## ScZrBi (P4/nmm, tetragonal)
r2SCAN results
plasma energy (a): 3.8 eV
plasma energy (c): 1.8 eV

## ThPtGa (P-62m, hexagonal)
r2SCAN results
plasma energy (a): 2.4 eV
plasma energy (c): 3.6 eV

## ScPd5As (P4/mmm, tetragonal)
r2SCAN results
plasma energy (a): 2.9 eV
plasma energy (c): 3.4 eV

## epsilon-TaN (P-62m, hexagonal)
r2SCAN results
plasma energy: 3.2 eV
root mean square Fermi speed: 0.75 ×10⁶ m/s
coupling weighted logarithmic mean phonon energy: 29 meV
coupling weighted root mean square phonon energy: 43 meV
lambda times mean square phonon energy: 220 meV²
phonon energy below which half of lambda lies: 24 meV

## CaPdIn (Pnma, orthorhombic)
r2SCAN results
plasma energy: 4.4 eV
root mean square Fermi speed: 0.61 ×10⁶ m/s
states of both spins at Fermi level: 0.44 per eV per atom
electron phonon coupling lambda: 0.30
transport electron phonon coupling: 0.30
phonon energy below which half of the transport coupling lies: 10 meV

## Ca2NiPdZn (Imm2, orthorhombic)
r2SCAN results
plasma energy: 4.9 eV
root mean square Fermi speed: 0.63 ×10⁶ m/s
coupling weighted logarithmic mean phonon energy: 13 meV
coupling weighted root mean square phonon energy: 16 meV
lambda times mean square phonon energy: 58 meV²
phonon energy below which half of lambda lies: 14 meV

## Sr2Pd2In (C2/c, monoclinic)
r2SCAN results
plasma energy: 2.6 eV
root mean square Fermi speed: 0.46 ×10⁶ m/s
coupling weighted logarithmic mean phonon energy: 10 meV
coupling weighted root mean square phonon energy: 12 meV
lambda times mean square phonon energy: 23 meV²
phonon energy below which half of lambda lies: 11 meV

## Sc2AsS (R-3m)
r2SCAN results
plasma energy (a): 4.8 eV
plasma energy (c): 5.1 eV

## HfRh4Zn2Al (P4/mmm)
PBEsol + spin-orbit coupling results
plasma energy: 3.9 eV
root mean square Fermi speed: 0.57 ×10⁶ m/s
states of both spins at Fermi level: 0.24 per eV per atom
electron phonon coupling lambda: 0.11
transport electron phonon coupling: 0.12
phonon energy below which half of the transport coupling lies: 17 meV

## CaNi2Si (P6_3/mmc, hexagonal)
r2SCAN results
plasma energy: 5.6 eV
root mean square Fermi speed: 0.61 ×10⁶ m/s
states of both spins at Fermi level: 0.54 per eV per atom
electron phonon coupling lambda: 0.34
transport electron phonon coupling: 0.34
phonon energy below which half of the transport coupling lies: 20 meV

## Ta3Ga2 (P4/mbm, tetragonal)
PBEsol + spin-orbit coupling results
plasma energy: 3.6 eV
root mean square Fermi speed: 0.50 ×10⁶ m/s
coupling weighted logarithmic mean phonon energy: 15 meV
coupling weighted root mean square phonon energy: 18 meV
lambda times mean square phonon energy: 60 meV²
phonon energy below which half of lambda lies: 14 meV

## TbRu2CP (Cmcm)
r2SCAN results
plasma energy: 3.2 eV
root mean square Fermi speed: 0.45 ×10⁶ m/s
states of both spins at Fermi level: 0.30 per eV per atom
electron phonon coupling lambda: 0.30
transport electron phonon coupling: 0.31
phonon energy below which half of the transport coupling lies: 21 meV

## Hf4AlSnC2 (P-6m2, hexagonal)
PBEsol + spin-orbit coupling results
plasma energy: 4.0 eV
root mean square Fermi speed: 0.59 ×10⁶ m/s
states of both spins at Fermi level: 0.29 per eV per atom
electron phonon coupling lambda: 0.25
transport electron phonon coupling: 0.26
phonon energy below which half of the transport coupling lies: 18 meV

## Hf3C2N (P-3m1, trigonal)
r2SCAN results
plasma energy (a): 6.0 eV
plasma energy (c): 4.3 eV

## Nb4NiSi (P4/mcc, tetragonal)
r2SCAN results
plasma energy: 2.8 eV
root mean square Fermi speed: 0.22 ×10⁶ m/s
states of both spins at Fermi level: 0.93 per eV per atom
electron phonon coupling lambda: 0.63
transport electron phonon coupling: 0.63
phonon energy below which half of the transport coupling lies: 18 meV
expt.: electron–phonon coupling constant 0.6 (by McMillan's formula, from heat capacity)

## La2MgCu2 (P4/mbm, tetragonal)
r2SCAN results
plasma energy: 3.4 eV
root mean square Fermi speed: 0.34 ×10⁶ m/s
coupling weighted logarithmic mean phonon energy: 9.0 meV
coupling weighted root mean square phonon energy: 11 meV
lambda times mean square phonon energy: 94 meV²
phonon energy below which half of lambda lies: 8.8 meV

## LaZnSn (P6_3/mmc, hexagonal)
r2SCAN results
plasma energy (a): 1.7 eV
plasma energy (c): 1.2 eV

## CaNiIn4 (Cmcm)
r2SCAN results
plasma energy: 5.1 eV
root mean square Fermi speed: 0.82 ×10⁶ m/s
coupling weighted logarithmic mean phonon energy: 11 meV
coupling weighted root mean square phonon energy: 13 meV
lambda times mean square phonon energy: 52 meV²
phonon energy below which half of lambda lies: 11 meV

## ordered Sc5Ge1.5Si1.5 (P-62m, hexagonal)
r2SCAN results
plasma energy: 1.7 eV
root mean square Fermi speed: 0.20 ×10⁶ m/s
states of both spins at Fermi level: 0.57 per eV per atom
electron phonon coupling lambda: 0.24
transport electron phonon coupling: 0.27
phonon energy below which half of the transport coupling lies: 22 meV

## MgAl2Si2 (P-3m1, trigonal)
r2SCAN results
plasma energy: 1.9 eV
root mean square Fermi speed: 0.44 ×10⁶ m/s
states of both spins at Fermi level: 0.13 per eV per atom
electron phonon coupling lambda: 0.26
transport electron phonon coupling: 0.24
phonon energy below which half of the transport coupling lies: 19 meV

## Ta5Sb4 (I4/m, tetragonal)
PBEsol + spin-orbit coupling results
plasma energy: 2.5 eV
root mean square Fermi speed: 0.34 ×10⁶ m/s
coupling weighted logarithmic mean phonon energy: 13 meV
coupling weighted root mean square phonon energy: 16 meV
lambda times mean square phonon energy: 67 meV²
phonon energy below which half of lambda lies: 13 meV

## MnAu2 (I4/mmm)
PBEsol results
plasma energy (carriers by spin, majority): 5.8 eV
states at Fermi level (carriers by spin, majority): 0.15 per eV per atom
electron phonon coupling lambda (carriers by spin, majority): 0.15
transport electron phonon coupling (carriers by spin, majority): 0.14
plasma energy (carriers by spin, minority): 2.9 eV
states at Fermi level (carriers by spin, minority): 0.15 per eV per atom

## C40 HfSn2
r2SCAN results
plasma energy: 4.7 eV
root mean square Fermi speed: 0.70 ×10⁶ m/s
coupling weighted logarithmic mean phonon energy: 12 meV
coupling weighted root mean square phonon energy: 14 meV
lambda times mean square phonon energy: 66 meV²
phonon energy below which half of lambda lies: 12 meV

## PtCu3 (Pm-3m)
r2SCAN results
plasma energy: 6.8 eV
root mean square Fermi speed: 0.74 ×10⁶ m/s
states of both spins at Fermi level: 0.41 per eV per atom
electron phonon coupling lambda: 0.13
transport electron phonon coupling: 0.14
phonon energy below which half of the transport coupling lies: 16 meV